DFT results

Hf2TiMoSi2 (P2_1/m), ε_biax = -2.4% in the (010) plane by DFT (PBE) => theoretical Eg 0.00 eV
NbMnSi (P-62m) by DFT (PBE) => theoretical Eg 0.00 eV
ordered W0.5Mo0.5SSe (P-3m1), +0.5% uniaxial strain parallel to [1-100] by DFT (PBEsol) => theoretical Eg 0.47 eV [lab value: W0.5Mo0.5SSe (alloy, P63/mmc): optical gap 1.74 eV (nanostructure, UV-Vis absorbance)]
Sc2SeTe2, sheet by BLYP => theoretical Eg 0.21 eV
AlB2N3 (Cm), at 6 GPa by HSE06@PBE => theoretical Eg 4.28 eV
high quartz (silicon(IV) oxide) by HSE06@PBE => theoretical Eg 7.45 eV [lab value: SiO2 (α-quartz, P3121): band gap 8.9 eV]
4H-germanium, +2.25% biaxial (0001) strain at constant perpendicular cell length by DFT (PBE) => theoretical Eg 0.00 eV
In2Ga3As5 (R3m) by DFT (PBE) => theoretical Eg 0.00 eV [lab value: Ga0.6In0.4As (alloy, F-43m): band gap 0.9 eV (polycrystal, direct, n-type, extrapolated to 0 K, optical absorption)]
ordered Cd0.5Zn0.5Te (P3m1) by rSCAN => theoretical Eg 1.21 eV
alpha-HgI2 (P42/nmc), +1.2% biaxial strain in the (001) plane by PBEsol0 => theoretical Eg 2.52 eV [lab value: unstrained HgI2 (P42/nmc): band gap 2.13 eV]
LiRuIn2 (Fm-3m), +4.5% biaxial (110) strain at constant perpendicular cell length by DFT (PBE) => theoretical Eg 0.00 eV
NaHZnSiO4 (P2_12_12_1) by DFT (PBEsol) => theoretical Eg 3.50 eV